First-principles data

r²SCAN predicts that Mg3Ni3Rh8Ga2 (Pm-3m, #221) has a ΔHf of -0.37 eV/atom. r2SCAN+rVV10 gives ZnTi2GeS6 (Pmn21) (no spin) a ΔHf of -1.13 eV/atom. r2SCANh gives Ba3Sm2O6 (R-3c) a ΔHf of -3.18 eV/atom. r2SCAN+U predicts that Er8Mn7O24 (P-1, #2) has a ΔHf of -3.07 eV/atom. r²SCAN predicts that Ti4In3B2 (P63/mmc) has a ΔHf of -0.38 eV/atom. optB86b-vdW gives KBiS (R-3m) a ΔHf of -0.64 eV/atom. r²SCAN predicts that Sr4O3 (P-3m1) has a ΔHf of -2.50 eV/atom. r²SCAN predicts that LaTiVO6 (P-1) (no spin) has a ΔHf of -3.20 eV/atom. r2SCAN+U gives SrCaCrTiO6 (C2/c) a ΔHf of -3.03 eV/atom. r²SCAN predicts that TiAg5Hg (P4mm, #99) has a ΔHf of -0.03 eV/atom. r2SCAN+rVV10 predicts that FeGa2Te5 (Pmn21, #31) has a ΔHf of -0.24 eV/atom. r²SCAN predicts that MgRu2O5 (Cm) has a ΔHf of -1.43 eV/atom. r²SCAN predicts that AlF (I4mm) has a ΔHf of -2.22 eV/atom. r2SCAN+rVV10 gives V2MoS6 (P63/mmc, #194) a ΔHf of -1.03 eV/atom. r²SCAN gives Y2GaN3 (C2/c, #15) a ΔHf of -1.35 eV/atom. r²SCAN predicts that PtHg (P6/mmm) has a ΔHf of -0.12 eV/atom. When PtHg (P4/mmm) is measured, the formation enthalpy is -18.4 kJ/mol (quoted). r²SCAN predicts that WNiCu2 (Pm, #6) has a ΔHf of 0.03 eV/atom. r2SCAN+rVV10 gives Zn3In4Te9 (C2) a ΔHf of -0.47 eV/atom. r²SCAN gives SrCaSc2O5 (P4/mmm, #123) a ΔHf of -3.43 eV/atom. r2SCAN+rVV10 gives SO (sulphur monoxide) (R-3, #148) a ΔHf of -0.75 eV/atom. r²SCAN gives LaCoNi4 (Cmmm) a ΔHf of -0.17 eV/atom. In experiments on LaCoNi4 (CaCu5 type, P6/mmm), the formation enthalpy is -147.3 kJ/mol (298 K). r2SCAN+rVV10 predicts that FeAlSb (F-43m, #216) has a ΔHf of 0.05 eV/atom. r2SCAN+rVV10 predicts that Nb2SeO6 (C2/c, #15) has a ΔHf of -2.31 eV/atom. r2SCAN+rVV10 gives NiSnSb2S6 (P21/c, #14) a ΔHf of -0.38 eV/atom.